crystal	space group	case	method	average volume per atom [Å³ per atom]	expt.
CoNi7	P-6m2	-	PET-OMat-S (machine-learned potential)	10.8	-
HfAs₂	Pnma	-	PBEsol	18.3	-
Cu₄Ag₃Sn₃	P3m1	-	r2SCAN	18.7	-
MgBe₃Ge₄P₈	C2	-2.25% biaxial strain in the (001) plane	HSE06	17.9	-
Ba₂SnGeO₆	P4/mmm	-	optB86b-vdW	13.3	-
Ru3Ni	P4/mmm	-	MS-B86bl	12.8	-
ordered AlP₀.₈Sb₀.₂	R3m	-	r2SCAN	22.1	-
hexagonal diamond Si	P63/mmc	-	PET-OMAD-S (machine-learned potential)	20.0	Si (Fd-3m): volume = 20.02 Å³/atom (298 K, diffraction)